DFT results

Compound, Symmetry, Case, observed, Functional, Remark, Result
cubic cesium lead tribromide, #221, -, "CsPbBr3 (Pnma): hole mass 0.24 m_e (single crystal, angle-resolved photoelectron spectroscopy)", GGA-PBE, -, harmonic average of the effective mass of holes over crystal directions 0.180 m₀
Cd2HgS4SeZn2, #8, -, -, GGA-PBEsol, -, harmonic average of the effective mass of holes over crystal directions 0.240 m₀; mixing energy relative to Cd2HgZn2S5 and Cd2HgZn2Se5 in the Cm structure 5.590 meV per atom
BaPbS2O6, P21/m, -, -, optB88-vdW, doubtful, harmonic average of the effective mass of holes over crystal directions 7.274 m₀
Br7ClZr2, #1, -, -, PBE+D3(BJ), doubtful, harmonic average of the effective mass of holes over crystal directions 1.407 m₀
GaInN6ScY3, #8, -, -, TPSS, -, harmonic average of the effective mass of holes over crystal directions 0.404 m₀
Br2Cl3CsIPb2Rb, #25, -, -, r²SCAN, -, harmonic average of the effective mass of holes over crystal directions 0.209 m₀
PtS2Se2Sn, #10, -, -, PBE+D3(BJ), doubtful: the gap is so narrow that the bands may be inverted, harmonic average of the effective mass of holes over crystal directions 0.275 m₀
AsGa2In2P3, #38, -, -, LDA, -, harmonic average of the effective mass of holes over crystal directions 0.103 m₀
Al4As3In2P2Sb, #8, -, -, r²SCAN, -, harmonic average of the effective mass of holes over crystal directions 0.237 m₀; mixing energy relative to In6P2As3Sb and Al6P2As3Sb in the Cm structure 10.64 meV per atom
La4SeSO12, C2, -, -, GGA-PBEsol, doubtful, harmonic average of the effective mass of holes over crystal directions 3.266 m₀
Al5As4P, #8, -, -, GGA-PBE, -, harmonic average of the effective mass of holes over crystal directions 0.264 m₀
BiSbSe2Te, #166, "nanosheet, 3 layers", -, PBE+D3(BJ), doubtful, harmonic average of the effective mass of holes over crystal directions 6.096 m₀
germanium monohydride (GeH), #164, "nanosheet, 2 layers", -, r2SCAN+rVV10, -, harmonic average of the effective mass of holes over crystal directions 0.114 m₀
Mo3S4SeTe, #8, "nanosheet, 1 layer", -, PBE+D3(BJ), doubtful, harmonic average of the effective mass of holes over crystal directions 0.678 m₀
WMoSTe3, Imm2, -, -, rev-vdW-DF2, -, harmonic average of the effective mass of holes over crystal directions 0.631 m₀
O5TiW, #31, -, -, GGA-PBE, -, harmonic average of the effective mass of holes over crystal directions 2.349 m₀; G_Hill 48.50 GPa; aggregate Young's modulus Y (VRH) 128.9 GPa
C2GeO6, #21, -, -, revPBE+D3(BJ), doubtful, harmonic average of the effective mass of holes over crystal directions 2.425 m₀
Ga2InO6Sc, #146, -, -, GGA-PBE, doubtful, harmonic average of the effective mass of holes over crystal directions 2.056 m₀
vacancy-ordered double perovskite cesium hexabromotellurate, -, -, -, GGA-PBEsol, -, harmonic average of the effective mass of holes over crystal directions 1.501 m₀; frequency of the highest optical mode at Γ in the computed cell 193.2 cm⁻¹
InO8ScTa2, #3, -, -, GGA-PBE, doubtful, harmonic average of the effective mass of holes over crystal directions 2.922 m₀
calcium zirconium oxide (CaZrO3), #140, -, -, LDA, doubtful, harmonic average of the effective mass of holes over crystal directions 0.818 m₀
MoSTe, R3m, "sheet, 1 layer", -, LDA, -, harmonic average of the effective mass of holes over crystal directions 2.942 m₀
Br4Cd3F2, #139, -, -, LDA, doubtful, harmonic average of the effective mass of holes over crystal directions 1.227 m₀
Bi2Sb2S3Te2Se, Cm, "sheet, 1 layer", -, RPBE+D3, doubtful, harmonic average of the effective mass of holes over crystal directions 0.281 m₀
Al5As2PSb2, #5, -, -, GGA-PBE, -, harmonic average of the effective mass of holes over crystal directions 0.250 m₀; mixing energy relative to Al5As3Sb2 and Al5P3Sb2 in the C2 structure 0.776 meV per atom
Na3LiH4, Pm-3m, -, -, r2SCAN+D4, -, harmonic average of the effective mass of holes over crystal directions 1.066 m₀; G_Hill 24.69 GPa; aggregate Young's modulus Y (VRH) 56.37 GPa; frequency of the highest optical mode at Γ in the computed cell 953.2 cm⁻¹
C2Si3Sn, #150, -, -, LDA, -, harmonic average of the effective mass of holes over crystal directions 0.321 m₀; G_Hill 102.5 GPa; aggregate Young's modulus Y (VRH) 248.3 GPa; frequency of the highest optical mode at Γ in the computed cell 921.6 cm⁻¹; ν_H 0.212; longitudinal wave velocity of the polycrystalline aggregate 7.934 km/s
MoSeTe3W, #6, -, -, rev-vdW-DF2, -, harmonic average of the effective mass of holes over crystal directions 1.986 m₀
B2InN7Sc4, #8, -, -, GGA-PBE, -, harmonic average of the effective mass of holes over crystal directions 0.617 m₀
Ge4STeSe2, Pm, -, -, GGA-PBEsol, -, harmonic average of the effective mass of holes over crystal directions 0.699 m₀
4H-tin(IV) sulfide, -, -, -, LDA, -, harmonic average of the effective mass of holes over crystal directions 0.800 m₀
Ga3In2N6Y, #157, -, -, rev-vdW-DF2, doubtful, harmonic average of the effective mass of holes over crystal directions 2.774 m₀